1. CoSO4 in Cmcm: r²SCAN volume per atom 11.0 Å3/atom; vs experiment: CoSO4 (Pnma): volume = 11.45 Å³/atom (diffraction)
2. tetragonal B$_7$N$_6$P in I$\bar{4}$m2, no. 119, +2.25% (001) biaxial strain: GGA-PBEsol volume per atom 6.8 Å3/atom
3. monoclinic SnSi$_5$C$_4$Ge$_2$ in Cm, no. 8, +1.5% (010) biaxial strain: GGA-PBEsol volume per atom 14.5 Å3/atom
4. RuCo2Ni2Si10 in R-3m: GGA-PBE volume per atom 13.4 Å3/atom
5. monoclinic Ge$_2$SiN$_4$ in Cc, no. 9, -3% (010) biaxial strain: GGA-PBEsol volume per atom 10.4 Å3/atom
6. tetragonal GeSb$_2$S$_4$ in I$\bar{4}$m2, no. 119, pressurized to 1 GPa: GGA-PBEsol volume per atom 22.1 Å3/atom
7. trigonal HfZrTaN$_3$ in P3m1, no. 156, pressurized to 5 GPa: r²SCAN volume per atom 11.2 Å3/atom
8. trigonal CoNiSe$_2$ in P$\bar{3}$m1, no. 164, +2% (0001) biaxial strain: PET-OMat-S (machine-learned potential) volume per atom 15.4 Å3/atom
9. cubic RhAl$_2$ in Fm$\bar{3}$m, no. 225: r²SCAN volume per atom 16.5 Å3/atom
10. tetragonal GeBi$_2$S$_2$Te$_2$ in I$\bar{4}$m2, no. 119: PET-OMat-S (machine-learned potential) volume per atom 28.6 Å3/atom
11. Tl2ZnSiS4 in C2/m: MACE-MPA-0 (machine-learned potential) volume per atom 23.0 Å3/atom
12. tetragonal Sb$_3$Se$_2$ in P$\bar{4}$2$_1$m, no. 113: PET-MAD-S 1.6 (machine-learned potential) volume per atom 29.4 Å3/atom
13. LiF in Fm-3m, +0.5% biaxial strain in the (001) plane: GGA-PBE volume per atom 8.4 Å3/atom; vs experiment: unstrained LiF (Fm-3m): volume = 8.17 Å³/atom (diffraction)
14. orthorhombic PtNi$_3$ in Pmmm, no. 47: PET-OMat-S (machine-learned potential) volume per atom 12.1 Å3/atom
15. W2MoS6O3 in Cmmm, at 1 GPa: MACE-MPA-0 (machine-learned potential) volume per atom 22.7 Å3/atom
16. face-centered cubic titanium: r²SCAN volume per atom 17.4 Å3/atom; vs experiment: Ti (P63/mmc): volume = 17.66 Å³/atom (diffraction)